DFT results

Ni3CdO6 (R3, no. 146) by DFT (PBE) → magnetic moment per atom 0.00 Bohr magnetons per atom
CsMgTaO4 (I-4) by HSE06 hybrid DFT → theoretical band gap 5.70 eV
Ir2FeAl (Fm-3m) by r2SCAN meta-GGA → magnetic moment per atom 1.14 Bohr magnetons per atom
ArThSn2O4 (P4/mmm, no. 123) by r²SCAN+rVV10 → atomic volume 20.8 Å^3/atom
PdFeF5 (Pnna, no. 52) by HSE06 hybrid DFT → theoretical band gap 3.92 eV
Ni5Sb2 (C2/m, no. 12) by r2SCAN meta-GGA → calculated density 9.58 g/cm3, energy above the lowest-energy combination of other phases 21 meV/atom, E_coh 4.18 eV/atom, N(EF) 0.73 per eV per atom
copper sulfate (CuSO4) (P21/m, no. 11) by r2SCAN meta-GGA → largest site-resolved magnetic moment 0.71 Bohr magnetons, magnetization 0.00 T, E(lowest non-FM order) − E(FM) -16 meV per magnetic atom [measured: CuSO4 (CuSO4 type, Pnma): ordered moment = 0.8 μB (for Cu, neutron diffraction)]
rubidium molybdate (Rb2MoO4) (P-421c, no. 114) by r2SCAN meta-GGA → magnetic moment per atom 0.00 Bohr magnetons per atom
Cs2CoS3 (C2/m) by r2SCAN meta-GGA → atomic volume 33.1 Å^3/atom
vanadium pentoxide (V2O5) (I41, no. 80) by r²SCAN+U → E_f -2.23 eV/atom [measured: V2O5 (Pmmn): formation enthalpy = -1552.4 kJ/mol, or -2.2985 eV/atom]
lead bismuth oxyiodide (PbBiO2I) (Cmcm, no. 63) by r²SCAN+rVV10 → magnetic moment per atom 0.00 Bohr magnetons per atom
Cs3TlF6 (R-3c) by r2SCAN meta-GGA → atomic volume 24.8 Å^3/atom [measured: Cs3TlF6 (I4/mmm): volume = 22.22 Å³/atom (diffraction)]